DFT results

| crystal | symmetry | case | method | remark | result | observed |
|---|---|---|---|---|---|---|
| Sr2IrPtGa4 | Amm2 | - | DFT (PBEsol) | - | formation energy -0.64 eV/atom | - |
| Rh$_2$FeSe$_6$ | C2/m, No. 12 | - | DFT (PBEsol) | - | mass density 7.586 g/cm³; mean nearest-neighbour distance 2.400 Å; a-axis lattice constant 18.23 Å; cell parameter along the b axis 3.654 Å; cell parameter along the c axis 4.834 Å; lattice angle β of the conventional cell 91.20 degrees | - |
| ZnSiO3 | Ibam | +2% uniaxial strain along [001], other dimensions held | r2SCAN+D3(BJ) | - | σ$_{uniaxial}$ (tensile > 0) 6.388 GPa | - |
| PbB$_2$HfO$_6$ | R-3, No. 148 | - | LAK | - | formation energy -2.87 eV/atom | - |
| Ti$_3$Nb$_2$Cr$_2$ | C2/m, No. 12 | - | DFT (PBEsol) | - | volume 15.1 A^3/atom | - |
| CaTiSeO$_6$ | P-31c, No. 163 | - | DFT (PBEsol) | - | relative energy vs. P312 ordering -2.887 meV atom⁻¹ | - |
| YAuPb | P6$_3$/mmc, No. 194 | - | rev-vdW-DF2 | doubtful: it relaxed to a cell whose proportions differ from the given one's by over 8% | near-Fermi-level density of states (DOS, window half-width ≈ 0.2 eV) 0.740 states/eV per atom | - |
| cubic Cs2InBiI6 | Fm-3m | biaxial ε∥ = +3%, (111) plane | evGW0@PBEsol | - | theoretical band gap E$_g$ 1.15 eV | - |
| TaZrSe$_2$ | P6$_3$/mmc, No. 194 | - | SevenNet-l3i5 (machine-learned potential) | - | lowest ω$_{opt}$(Γ) (< 0 if imaginary) 14.01 cm^-1 | - |
| MgZrIrIn | F-43m | - | DFT (r2SCAN) | - | formation energy -0.58 eV/atom | - |
| SrRhHgGa$_2$ | P4/mmm, No. 123 | - | DFT (PBEsol) | - | near-Fermi-level density of states (DOS, window half-width ≈ 0.2 eV) 0.548 states/eV per atom; Voigt–Reuss–Hill shear modulus 20.72 GPa; E$_{VRH}$ 56.83 GPa; c$_{11}$ 199.0 GPa; c$_{12}$ 18.51 GPa; c$_{13}$ 11.15 GPa | - |
| InGaS$_3$ | Cmc2$_1$, No. 36 | +2.4% equibiaxial strain in (010), other strain components zero | PBEsol+D3 | - | theoretical band gap E$_g$ 1.45 eV | unstrained InGaS3 (P61): band gap = 2.73 eV (imaging spectroscopic ellipsometry) |
| monoclinic HfO2 | P21/c | -1.5% biaxial strain in the (001) plane | DFT (PBEsol) | - | ε$_s$ 16.9 | unstrained HfO2 (monoclinic, P21/c): static permittivity = 17 |
| Se$_3$Te$_2$ | Cc, No. 9 | under biaxial strain of +2.4% in the (001) plane | rev-vdW-DF2 | - | longest Se bond length in the first coordination shell 2.640 Å; relative change in the (001) interplanar spacing -0.887 % | - |
| HfMn$_2$Ni$_9$ | P4/mmm, No. 123 | ε_[100] = +0.75%, uniaxial | DFT (r2SCAN) | - | cell parameter along the c axis 10.73 Å; mass density 9.645 g/cm³; mean nearest-neighbour distance 2.506 Å; smallest first-neighbour distance of hafnium 2.560 Å; longest Hf bond length in the first coordination shell 2.623 Å; avg. transverse strain ε$_T$ -0.269 % | - |
| LiBSe$_2$ | I-42d, No. 122 | - | PET-OMat-S (machine-learned potential) | - | bulk elastic modulus 53 GPa | - |